Calculated properties

When MgVO2 (magnesium vanadium oxide) in No. 166 is calculated with r2SCAN, the maximum local magnetic moment is 2.09 Bohr magnetons, the saturation magnetization is 0.00 T and the energy of the lowest non-ferromagnetic order relative to the ferromagnetic state is -343 meV per magnetic atom. We ran r2SCAN on CaMnO2 (calcium manganese oxide) in No. 122 and found that its maximum local magnetic moment is 3.85 Bohr magnetons, its saturation magnetization is 0.00 T and its energy of the lowest non-ferromagnetic order relative to the ferromagnetic state is -158 meV per magnetic atom. When NaMnAs (sodium manganese arsenide) in No. 129 is calculated with r2SCAN+rVV10, the maximum local magnetic moment is 3.93 Bohr magnetons, the saturation magnetization is 0.00 T and the energy of the lowest non-ferromagnetic order relative to the ferromagnetic state is -474 meV per magnetic atom. Measurements on NaMnAs (P4/nmm) find an ordered moment of 4 μB (tetragonal Cu2Sb-type, powder, for Mn, neutron diffraction). We ran r2SCAN on wurtzite manganese selenide and found that its maximum local magnetic moment is 4.26 Bohr magnetons, its saturation magnetization is 0.00 T and its energy of the lowest non-ferromagnetic order relative to the ferromagnetic state is -123 meV per magnetic atom. When Ba2Zn5Mn2As2Te4Se2 in No. 115 is calculated with r2SCAN+rVV10, the maximum local magnetic moment is 3.94 Bohr magnetons, the saturation magnetization is 0.00 T and the energy of the lowest non-ferromagnetic order relative to the ferromagnetic state is -449 meV per magnetic atom. We ran r2SCAN on La5Ni2As (lanthanum nickel arsenide) in No. 11 (remark: the magnetic order is undecided) and found that its maximum local magnetic moment is 0.08 Bohr magnetons, its saturation magnetization is 0.00 T and its absolute spin polarisation at the Fermi level is 1 %. We ran r2SCAN+U+rVV10 on AuCrO2 (gold chromium oxide) in No. 166 and found that its maximum local magnetic moment is 2.46 Bohr magnetons, its saturation magnetization is 0.00 T and its energy of the lowest non-ferromagnetic order relative to the ferromagnetic state is -4.6 meV per magnetic atom. When V3Te2Se in No. 59 is calculated with r2SCAN+rVV10, the maximum local magnetic moment is 2.50 Bohr magnetons, the saturation magnetization is 0.00 T and the energy of the lowest non-ferromagnetic order relative to the ferromagnetic state is -197 meV per magnetic atom. We ran r2SCAN+U on infinite-layer SrCuO2 and found that its maximum local magnetic moment is 0.54 Bohr magnetons and its saturation magnetization is 0.00 T. When YCo3Si (yttrium cobalt silicide) in No. 129 is calculated with r2SCAN (remark: the magnetic order is undecided), the maximum local magnetic moment is 1.94 Bohr magnetons, the saturation magnetization is 0.47 T, the absolute spin polarisation at the Fermi level is 29 % and the energy of the lowest non-ferromagnetic order relative to the ferromagnetic state is 1 meV per magnetic atom. We ran r2SCAN+U on Mn2HfO6 (manganese hafnium oxide) in No. 162 and found that its maximum local magnetic moment is 2.57 Bohr magnetons, its saturation magnetization is 0.00 T and its energy of the lowest non-ferromagnetic order relative to the ferromagnetic state is -2 meV per magnetic atom. When Ti7Si3 in P63mc is calculated with r2SCAN (remark: the magnetic order is undecided), the maximum local magnetic moment is 0.13 Bohr magnetons, the saturation magnetization is 0.07 T, the absolute spin polarisation at the Fermi level is 28 % and the energy of the lowest non-ferromagnetic order relative to the ferromagnetic state is 0.0 meV per magnetic atom. We ran r2SCAN+rVV10 on CrSn3P4 (chromium tin phosphide) in No. 4 (remark: the magnetic order is undecided) and found that its maximum local magnetic moment is 2.78 Bohr magnetons, its saturation magnetization is 0.14 T, its absolute spin polarisation at the Fermi level is 63 % and its energy of the lowest non-ferromagnetic order relative to the ferromagnetic state is 3 meV per magnetic atom. We ran r2SCAN on VSi3C4 in No. 215 and found that its maximum local magnetic moment is 0.78 Bohr magnetons, its saturation magnetization is 0.13 T, its absolute spin polarisation at the Fermi level is 100 % and its energy of the lowest non-ferromagnetic order relative to the ferromagnetic state is 17 meV per magnetic atom. When VCr3Ni3 intermetallic in No. 38 is calculated with r2SCAN (remark: the magnetic order is undecided), the maximum local magnetic moment is 2.50 Bohr magnetons, the saturation magnetization is 0.09 T and the absolute spin polarisation at the Fermi level is 5 %. We ran r2SCAN on Cr3Ge (chromium germanide) in No. 123 and found that its maximum local magnetic moment is 3.07 Bohr magnetons, its saturation magnetization is 0.62 T and its absolute spin polarisation at the Fermi level is 5 %.